Computed values

* InGaAlN₃ (space group Cmc2₁), +1.5% isotropic strain within the (010) plane: HSE06@PBE theoretical band gap 2.50 eV
* ordered In₀.₇₅Ga₀.₂₅Te (space group P3m1): PBE+D3(BJ) volume 34.0 Å³ per atom
* LiNbO₃ (space group Amm2): PBEsol density 4.003 g/cm³, mean distance to the nearest neighbour 1.875 Å, lattice constant a 3.857 Å, lattice constant b 5.482 Å, lattice constant c 5.801 Å, mean distance from the Li site to its 12 nearest neighbours 2.781 Å; vs expt.: LiNbO3 (R3c): density = 4.64 g/cm³ (298 K)
* Rb₂PtC₂ (space group P3̄m1): r2SCAN+rVV10 theoretical smallest direct gap 1.183 eV
* Ti₃Co₃Ge₂Si (space group P6̄2m), -4.5% isotropic strain within the (0001) plane: PBEsol lattice constant a 5.804 Å, lattice constant c 3.825 Å, density 7.346 g/cm³, mean distance to the nearest neighbour 2.380 Å, shortest distance from Ti to its first shell of neighbours 2.564 Å, longest distance from Ti to its first shell of neighbours 2.957 Å
* HgCd5Se2Te4 (space group P3m1): PET-OMat-S (machine-learned potential) shear modulus (Hill average) 13.43 GPa, Young's modulus (Hill average) 35.90 GPa, elastic constant C11 55.05 GPa, elastic constant C12 29.73 GPa, elastic constant C13 23.82 GPa, elastic constant C33 63.85 GPa
* VW₂Ge₃Si₃ (space group Cm), -3% isotropic strain within the (001) plane: PBEsol volume 13.2 Å³ per atom
* BiSbTe₃ (space group Pmc2₁), +1.6% isotropic strain within the (001) plane: PBE+D3(BJ) lattice constant a 4.343 Å, lattice constant b 12.32 Å, lattice constant c 12.32 Å, density 7.194 g/cm³, mean distance to the nearest neighbour 2.960 Å, shortest distance from Sb to its first shell of neighbours 2.856 Å
* W₃Pt (space group P2/m): PBE volume 16.1 Å³ per atom
* V₂O₃ (space group R3̄m), -0.8% isotropic strain within the (0001) plane: PBEsol volume 18.3 Å³ per atom; vs expt.: unstrained V2O3 (R-3c): volume = 9.91 Å³/atom (diffraction)
* LuNi₂In₄ (space group Pnma): PBE magnetic moment 0.00 μB per atom
* CdZnSe2 (space group P3m1): PET-OMAD-S (machine-learned potential) volume 25.2 Å³ per atom
* HfZrNb₂O₈ (space group Amm2), +2% isotropic strain within the (001) plane: r2SCAN volume 11.2 Å³ per atom
* Pt₃NiSi₄ (space group Pm), -1% isotropic strain within the (010) plane: PET-OMat-S (machine-learned potential) energy relative to the unstrained cell 1.813 meV/atom, mean in-plane stress, positive in tension -2.023 GPa
* ZnSnN₂ (space group P3m1): PBEsol shear modulus (Hill average) 60.10 GPa, Young's modulus (Hill average) 157.8 GPa, elastic constant C11 238.1 GPa, elastic constant C12 112.8 GPa, elastic constant C13 81.53 GPa, elastic constant C33 240.5 GPa
* CoFe (space group Pm3̄m): WC density of states within about 0.2 eV of the Fermi level 0.753 states/eV per atom, spin polarisation near the Fermi level -63.57 %, largest spin moment on one atom 2.708 μB; vs expt.: ordered moment = 2.9 μB (for Fe)